DFT results

r²SCAN+rVV10 predicts that KBaPS4 [Pnma] has a ∂Eg/∂p of -197 meV/GPa, a computed dE_g/d ln V of 3.71 eV, a computed direct band gap deformation potential ∂Eg,dir/∂ln V of 3.47 eV and a B of 18.8 GPa.
r²SCAN+U gives Sr2BiFeO6 [Fm-3m] a ∂Eg/∂p of 25.9 meV/GPa, a computed dE_g/d ln V of -3.85 eV, a computed direct band gap deformation potential ∂Eg,dir/∂ln V of -3.85 eV, a d ln μ/d ln V of the magnetic moment μ of 0.02 and a B of 149 GPa.
r²SCAN+rVV10 predicts that AuSeBr [Pnma] has a ∂Eg/∂p of -59.9 meV/GPa, a computed dE_g/d ln V of 1.79 eV, a computed direct band gap deformation potential ∂Eg,dir/∂ln V of -0.42 eV and a B of 29.9 GPa.
r²SCAN+rVV10 gives (O2)BiF6 [P-1] a ∂Eg/∂p of 22.7 meV/GPa, a computed dE_g/d ln V of -0.43 eV, a computed direct band gap deformation potential ∂Eg,dir/∂ln V of -0.43 eV, a d ln μ/d ln V of the magnetic moment μ of 0.12 and a B of 18.9 GPa.
DFT (r2SCAN) predicts that Na3As-type sodium phosphide has a ∂Eg/∂p of 110 meV/GPa, a computed dE_g/d ln V of -3.01 eV, a computed direct band gap deformation potential ∂Eg,dir/∂ln V of -3.01 eV and a B of 27.3 GPa. In the lab, it shows a bulk modulus of 26.5 GPa (hexagonal Na3As-type, powder, 300 K, XRD pressure-volume data).
r²SCAN+rVV10 predicts that ordered Mg0.5Zn0.5Te [Cm] has a ∂Eg/∂p of 78.5 meV/GPa, a computed dE_g/d ln V of -3.47 eV, a computed direct band gap deformation potential ∂Eg,dir/∂ln V of -3.47 eV and a B of 44.3 GPa.
DFT (r2SCAN) gives Zn2(TeO3)F2 [Pnma] a ∂Eg/∂p of 3.0 meV/GPa, a computed dE_g/d ln V of -0.24 eV, a computed direct band gap deformation potential ∂Eg,dir/∂ln V of -0.93 eV and a B of 81.2 GPa.
r²SCAN+U predicts that AgNi2F6 [P42/mnm] has a ∂Eg/∂p of 7.2 meV/GPa, a computed dE_g/d ln V of -0.82 eV, a computed direct band gap deformation potential ∂Eg,dir/∂ln V of -0.90 eV, a d ln μ/d ln V of the magnetic moment μ of 0.09 and a B of 114 GPa.
r²SCAN+U predicts that Mn3Fe2V(PO4)6 [P1] has a ∂Eg/∂p of -2.0 meV/GPa, a computed dE_g/d ln V of 0.26 eV, a d ln μ/d ln V of the magnetic moment μ of 0.18 and a B of 134 GPa.
r²SCAN+U gives Y2Cr2O7 [I41/a] a ∂Eg/∂p of -5.1 meV/GPa, a computed dE_g/d ln V of 1.07 eV, a computed direct band gap deformation potential ∂Eg,dir/∂ln V of 0.37 eV, a d ln μ/d ln V of the magnetic moment μ of 0.60 and a B of 209 GPa.
DFT (r2SCAN) predicts that KSH (potassium hydrosulfide) [P21/m] has a ∂Eg/∂p of 158 meV/GPa, a computed dE_g/d ln V of -2.49 eV, a computed direct band gap deformation potential ∂Eg,dir/∂ln V of -2.49 eV and a B of 15.8 GPa.
r²SCAN+rVV10 gives Ag2HgGeTe2S2 [C2] a ∂Eg/∂p of 135 meV/GPa, a computed dE_g/d ln V of -5.58 eV, a computed direct band gap deformation potential ∂Eg,dir/∂ln V of -5.24 eV and a B of 41.2 GPa.
r²SCAN+rVV10 gives La2AgGaSe5 [Cmc21] a ∂Eg/∂p of -22.8 meV/GPa, a computed dE_g/d ln V of 1.37 eV, a computed direct band gap deformation potential ∂Eg,dir/∂ln V of 1.04 eV and a B of 59.8 GPa.
DFT (r2SCAN) gives Y2CrO6 [I-42m] a ∂Eg/∂p of -1.2 meV/GPa, a computed dE_g/d ln V of 0.16 eV, a computed direct band gap deformation potential ∂Eg,dir/∂ln V of 1.49 eV and a B of 134 GPa.
DFT (r2SCAN) predicts that pyrochlore-type scandium disilicate has a ∂Eg/∂p of 13.2 meV/GPa, a computed dE_g/d ln V of -3.54 eV, a computed direct band gap deformation potential ∂Eg,dir/∂ln V of -3.64 eV and a B of 267 GPa.
r²SCAN+rVV10 predicts that CuS2O6F2 (copper(II) fluorosulfate) [P-1] has a ∂Eg/∂p of -35.6 meV/GPa, a computed dE_g/d ln V of 0.80 eV, a computed direct band gap deformation potential ∂Eg,dir/∂ln V of 0.77 eV, a d ln μ/d ln V of the magnetic moment μ of 0.01 and a B of 22.4 GPa.